compound, space group, case, method, remark, result, experimental value
Co9NbTa2, P-3m1, pressure: 2.5 GPa, DFT-r2SCAN, -, unit-cell parameter a 5.078 Å; lattice constant c 6.220 Å; calculated density 11.78 g/cm³; average nearest-neighbor distance 2.538 Å; shortest center-to-vertex distance in the Nb coordination polyhedron 2.538 Å; longest Nb bond length in the first coordination shell 2.539 Å, -
CGaMo2 MAX phase, P6_3/mmc, [1-100] axis strained uniaxially by -1.6%, DFT-PBEsol, -, unit-cell parameter a 2.999 Å; lattice constant c 13.19 Å; calculated density 8.777 g/cm³; average nearest-neighbor distance 2.254 Å; shortest center-to-vertex distance in the Ga coordination polyhedron 2.736 Å; longest Ga bond length in the first coordination shell 3.035 Å, "unstrained CGaMo2 (P63/mmc): a = 3.01, c = 13.18 Å (powder), density 8.79 g/cm³ (theoretical density from lattice parameters)"
NbSe8Sn2W, P3m1, pressure: 6 GPa, rev-vdW-DF2, -, unit-cell parameter a 3.492 Å; lattice constant c 23.75 Å; calculated density 7.587 g/cm³; average nearest-neighbor distance 2.641 Å, -
chalcopyrite ZnGeP2, I-42d, +1% uniaxial strain along [001], DFT-PBEsol, -, unit-cell parameter a 5.409 Å; lattice constant c 10.82 Å; calculated density 4.197 g/cm³; average nearest-neighbor distance 2.339 Å; shortest center-to-vertex distance in the Ge coordination polyhedron 2.336 Å; longest Ge bond length in the first coordination shell 2.336 Å, "unstrained ZnGeP2 (chalcopyrite, I-42d): a = 5.465, c = 10.708 Å (single crystal), density 4.17 g/cm³"
BNi2SiTm, Cmcm, -, DFT-PBE, -, unit-cell parameter a 3.815 Å; cell parameter along the b axis 10.65 Å; lattice constant c 6.643 Å, -
MoW2, P-3m1, biaxially strained by +3% in the (0001) plane, DFT-PBEsol, -, unit-cell parameter a 4.587 Å; lattice constant c 2.665 Å; calculated density 15.86 g/cm³; average nearest-neighbor distance 2.665 Å; shortest center-to-vertex distance in the W coordination polyhedron 2.665 Å; longest W bond length in the first coordination shell 2.797 Å, -
MoVS2Se2, P-6m2, -1.5% biaxial strain in the (0001) plane, PBE+D3(BJ), -, unit-cell parameter a 3.169 Å; lattice constant c 12.11 Å; calculated density 5.818 g/cm³; average nearest-neighbor distance 2.428 Å; shortest center-to-vertex distance in the Mo coordination polyhedron 2.506 Å; longest Mo bond length in the first coordination shell 2.506 Å, -
Al2B3GaN6, Amm2, pressure: 1 GPa, PBE+D3(BJ), -, unit-cell parameter a 6.099 Å; cell parameter along the b axis 2.893 Å; lattice constant c 15.01 Å; calculated density 3.011 g/cm³; average nearest-neighbor distance 1.664 Å; shortest center-to-vertex distance in the B coordination polyhedron 1.665 Å, -
Bi2FeO6Ru, R3, [0001] axis strained uniaxially by +2.4%, DFT-PBEsol, -, unit-cell parameter a 5.588 Å; lattice constant c 13.61 Å; calculated density 9.085 g/cm³; average nearest-neighbor distance 2.067 Å; shortest center-to-vertex distance in the Ru coordination polyhedron 2.021 Å; longest Ru bond length in the first coordination shell 2.027 Å, -
O4RuW, Cmmm, pressure: 8 GPa, DFT-PBEsol, doubtful, unit-cell parameter a 6.718 Å; cell parameter along the b axis 6.787 Å, -
O5SbTa, P2/m, biaxially strained by +1.6% in the (001) plane, DFT-PBE, -, unit-cell parameter a 6.931 Å; cell parameter along the b axis 3.920 Å; lattice constant c 7.757 Å; calculated density 6.331 g/cm³; average nearest-neighbor distance 1.956 Å; shortest center-to-vertex distance in the O coordination polyhedron 1.904 Å, -
FMnSbSr, P4/nmm, biaxially strained by +1.5% in the (001) plane, DFT-r2SCAN, -, unit-cell parameter a 4.390 Å; lattice constant c 9.319 Å; calculated density 5.239 g/cm³; average nearest-neighbor distance 2.641 Å; shortest center-to-vertex distance in the Mn coordination polyhedron 2.752 Å; longest Mn bond length in the first coordination shell 3.104 Å, -
CoNiSi2, Pmn2_1, biaxially strained by -1% in the (100) plane, DFT-PBE, -, unit-cell parameter a 3.216 Å; cell parameter along the b axis 5.169 Å; lattice constant c 5.742 Å; calculated density 6.047 g/cm³; average nearest-neighbor distance 2.274 Å; shortest center-to-vertex distance in the Co coordination polyhedron 2.289 Å, -
AsIn2Sb, P3m1, -, DFT-PBE, -, unit-cell parameter a 4.525 Å; lattice constant c 7.450 Å; calculated density 5.358 g/cm³; average nearest-neighbor distance 2.734 Å; shortest center-to-vertex distance in the In coordination polyhedron 2.689 Å; longest In bond length in the first coordination shell 2.878 Å, -
MoSe4Ta, P-6m2, -, rev-vdW-DF2, -, unit-cell parameter a 3.377 Å; lattice constant c 12.97 Å; calculated density 7.686 g/cm³; average nearest-neighbor distance 2.571 Å; shortest center-to-vertex distance in the Se coordination polyhedron 2.552 Å; longest Se bond length in the first coordination shell 2.589 Å, -
Al5Ni2, R-3m, biaxially strained by -0.8% in the (0001) plane, DFT (LDA), -, unit-cell parameter a 2.768 Å; lattice constant c 42.55 Å; calculated density 4.451 g/cm³; average nearest-neighbor distance 2.470 Å; shortest center-to-vertex distance in the Ni coordination polyhedron 2.416 Å; longest Ni bond length in the first coordination shell 2.429 Å, -